Computed values

[DFT-PBE] In2Al2AsSb3 (Imm2, no. 44): cell volume per atom = 26 A^3/atom
[DFT-PBE] EuPdAgAs2 (P4/nmm, no. 129): cell volume per atom = 21 A^3/atom
[DFT (LDA)] PbGeO2 (Cm), on the lattice of SnGeO2: effective mass of electrons = 0.35 m_0
[DFT-PBEsol] ZrGeSi2O8 (Imm2, no. 44): directional harmonic mean hole mass ⟨1/mh*⟩⁻¹ = 1.592 m_0
[PET-OMAD-S (machine-learned potential)] InBP2 (R3m): Hill-averaged shear modulus GH = 44.06 GPa, Hill-averaged Young's modulus = 113.3 GPa, elastic modulus C11 = 125.3 GPa, elastic modulus C12 = 50.57 GPa, elastic modulus C13 = 61.09 GPa, elastic modulus C33 = 229.7 GPa
[CHGNet 0.3.0 (machine-learned potential)] berlinite AlPO4 (P3221): cell volume per atom = 14 A^3/atom [experiment: volume 12.89 Å³/atom (diffraction)]
[DFT-PBE] IrCuAl2 (P4/mmm, no. 123): N(E) within ~0.2 eV of EF = 0.274 states/eV per atom, mean Fermi speed = 7.032 10⁵ m/s
[MACE-MPA-0 (machine-learned potential)] MnFe4Pt2Ni3 (Pm, no. 6), -0.5% uniaxial strain along [010]: cell volume per atom = 13 A^3/atom
[PET-OMAD-S (machine-learned potential)] Zn3SeTe2 (P-3m1): elastic modulus C44 = 36.02 GPa, Poisson's ratio (Voigt–Reuss–Hill average) = 0.315, longitudinal wave velocity of the polycrystalline aggregate = 3.832 km/s, speed of sound (shear waves, polycrystal) = 1.993 km/s, Debye temperature from elastic constants = 239.9 K
[DFT-PBEsol] WSe3 (Cmcm, no. 63): cell volume per atom = 30 A^3/atom
[PET-OMat-S (machine-learned potential)] PtNi4Zn5 (C2/m, no. 12): formation energy from the elements = -0.3 eV atom⁻¹
[DFT-PBE] Pd3Cu3Sn2 (R-3m, no. 166), at 16 GPa: calculated electronic band gap = 0.0 eV
[HSE06@PBE] SbSI (P21/m, no. 11), -1.5% uniaxial strain along [100] (remark: doubtful: the cells may differ in a second way, such as a distortion that only some of them made, so their differences needn't come from the stated change): calculated electronic band gap = 2.0 eV [experiment: unstrained SbSI (paraelectric orthorhombic Pnma): band gap 1.89 eV (single crystal, 300 K, optical absorption spectroscopy)]
[DFT-PBE] Ga5AlSb6 (C222, no. 21), -3% biaxial strain in the (001) plane: longest Al–neighbour distance in the first coordination sphere = 2.667 angstrom, out-of-plane strain ε⊥ for the (001) orientation = 2.492 %
[DFT-PBEsol] rock-salt YS: N(E) within ~0.2 eV of EF = 0.434 states/eV per atom, mean Fermi speed = 9.156 10⁵ m/s, Hill-averaged shear modulus GH = 49.95 GPa, Hill-averaged Young's modulus = 129.3 GPa, elastic modulus C11 = 264.2 GPa, elastic modulus C12 = 24.94 GPa [experiment: shear modulus 48.88 GPa (single crystal, isotropic average of ultrasonic single-crystal elastic constants), Young's modulus 125.5 GPa (single crystal, isotropic average of ultrasonic single-crystal elastic constants), C11 250 GPa, C12 20 GPa]
[DFT (r2SCAN)] Ag2CuSn (Pmm2): formation energy from the elements = 0.1 eV atom⁻¹